First-principles data

Compound; Space group; System; experimental value; Method; Result
monoclinic Ag8 In2 Sb1; C2/m; -; -; r2SCAN; "ρ_calc 9.195 g cm⁻³; mean nearest-neighbour distance 2.798 Å; length of lattice vector a 7.785 Å; unit-cell edge length b 13.59 Å; unit-cell parameter c 5.108 Å; conventional-cell β 125.8 °"
tetragonal Ag2 Li1 Mg3; P4/mmm; -; -; PBEsol; enthalpy of formation -0.20 eV per atom
Pb2Cd2SnSe5; P-1; -; -; SG4; m_h* (harmonic average over directions) 0.359 m₀
W2Mo2SeTe7; P3m1; +2% uniaxial strain along [1-100], other dimensions held; -; TASK; electron effective mass 0.68 m₀
Ag2InBi3; Amm2; +1.5% biaxial strain in the (001) plane; -; PBEsol; V/N 25.7 Å³ per atom
orthorhombic La2 Pd1 Pt1; Pmc2_1; -; -; PBEsol; near-Fermi-level density of states (DOS, window half-width ≈ 0.2 eV) 0.658 states/eV per atom
tetragonal Ag1 In2 P1 Se2; I-4m2; -; -; r2SCAN; "length of lattice vector a 4.201 Å; unit-cell parameter c 18.54 Å; ρ_calc 5.343 g cm⁻³; mean nearest-neighbour distance 2.593 Å"
Cd3Hg3Se5Te; C2/m; -; -; r2SCAN; "ρ_calc 8.308 g cm⁻³; mean nearest-neighbour distance 2.802 Å; length of lattice vector a 12.87 Å; unit-cell edge length b 5.840 Å; unit-cell parameter c 8.158 Å; conventional-cell β 107.7 °"
tetragonal Ru1 Ti4 Zn1; P4/mmm; -; -; r2SCAN; "ρ_calc 6.318 g cm⁻³; mean nearest-neighbour distance 2.701 Å; length of lattice vector a 3.050 Å; unit-cell parameter c 10.11 Å; avg. NN distance at the Zn site (8 neighbors) 2.755 Å"
orthorhombic WB; -; +1.6% uniaxial strain along [010]; unstrained WB (I41/amd): volume 10.27 Å³/atom (diffraction); PBEsol; V/N 10.3 Å³ per atom
tetragonal Fe1 Sc4; I4/m; +3% uniaxial strain along [001]; -; r2SCAN; V/N 21.3 Å³ per atom
orthorhombic Au2 Ga1 In1 S4; P222_1; -; -; HSE06; computed electronic band gap 0.60 eV
Ca2RuCoSn4; Amm2; -; -; HISS+SOC; near-Fermi-level density of states (DOS, window half-width ≈ 0.2 eV) 0.433 states/eV per atom
monoclinic Pt1 S6 Sn1 Ti1; Cm; -; -; rev-vdW-DF2; enthalpy of formation -0.79 eV per atom
tetragonal As1 Fe1 Ni5; P4/mmm; at 7.5 GPa; -; PBEsol; total magnetic moment per atom 0.67 μB/atom
rock-salt InTe; -; +2.4% uniaxial strain along [111]; -; PBEsol; "near-Fermi-level density of states (DOS, window half-width ≈ 0.2 eV) 0.459 states/eV per atom; average v_F 10.10 10⁵ m/s; total energy per atom referenced to zero strain 2.001 meV/atom; uniaxial stress (+ tensile, − compressive) 1.016 GPa"
tetragonal O6 Pb2 Sc1 Ta1; P4/mmm; -; -; revTPSS; V/N 13.5 Å³ per atom
Ag2MgSnSTe3; Cc; -; -; r2SCAN; V/N 30.9 Å³ per atom
monoclinic Ag2 Se2 Si1 Te2 Zn1; C2; +1% uniaxial strain along [100]; -; r2SCAN; V/N 26.9 Å³ per atom
trigonal Mo2 Re2 S7 Se1; P3m1; -; -; r2SCAN+D3(BJ); "length of lattice vector a 3.186 Å; unit-cell parameter c 24.59 Å; ρ_calc 6.663 g cm⁻³; mean nearest-neighbour distance 2.405 Å; shortest bond length from Re to its first coordination sphere 2.365 Å; distance from Re to its farthest first-shell neighbor 2.554 Å"
tetragonal Al3 Co4 Nb1; I4/mmm; -; -; MACE-MPA-0 (machine-learned potential); V/N 12.4 Å³ per atom
tetragonal Ca1 Ge1 Te2; P4/mmm; -; -; HSE06; "stiffness matrix element C44 17.17 GPa; Poisson's ratio (Hill) 0.238; longitudinal sound velocity v_l (polycrystalline) 4.040 km/s; shear sound speed (polycrystalline) 2.369 km/s; Debye temperature (elastic) 252.5 K"
rhombohedral Mn2 O3; R-3; -; Mn2 O3 (Pbca): ordered moment 3.3 μB (for Mn, 2 K, neutron powder diffraction); SCAN+rVV10; maximum local spin moment 4.641 μ_B
MgPdNiIn; F-43m; -; -; r2SCAN; compression modulus 122 GPa
monoclinic Mn1 Ni2; C2/m; +1.5% uniaxial strain along [010]; -; PET-OMat-S (machine-learned potential); V/N 10.7 Å³ per atom
tetragonal Ca1 Ga3 Zn1; I-4m2; -; -; PET-MAD-S 1.6 (machine-learned potential); "G_H 30.88 GPa; VRH-averaged elastic modulus E 78.90 GPa; stiffness matrix element C11 106.2 GPa; stiffness matrix element C12 27.79 GPa; stiffness matrix element C13 34.79 GPa; stiffness matrix element C33 128.4 GPa"
monoclinic Al1 Cu5 Ni2; C2/m; -; -; r2SCAN; "ρ_calc 8.401 g cm⁻³; mean nearest-neighbour distance 2.488 Å; length of lattice vector a 8.110 Å; unit-cell edge length b 3.542 Å; unit-cell parameter c 7.070 Å; conventional-cell β 115.9 °"
tetragonal Co3 Ga6 Ni2 Rh1; I4/mmm; -3% biaxial strain in the (110) plane; -; HSE06; total magnetic moment per atom 0.37 μB/atom
tetragonal Mg1 S4 Te1 Zn4; I-4m2; -; -; HSE06; computed minimum direct band gap 2.336 eV
cubic Ag1 Ir7; Fm-3m; -; -; MACE-MPA-0 (machine-learned potential); "G_H 178.1 GPa; VRH-averaged elastic modulus E 458.8 GPa; stiffness matrix element C11 541.9 GPa; stiffness matrix element C12 270.0 GPa; stiffness matrix element C44 213.4 GPa; Poisson's ratio (Hill) 0.288"
monoclinic Co4 Cu1 Ni3; P2/m; -; -; PBEsol; "shortest bond length from Ni to its first coordination sphere 2.424 Å; distance from Ni to its farthest first-shell neighbor 2.493 Å"
Co4PdNi; P-6m2; -; -; r2SCAN; V/N 11.5 Å³ per atom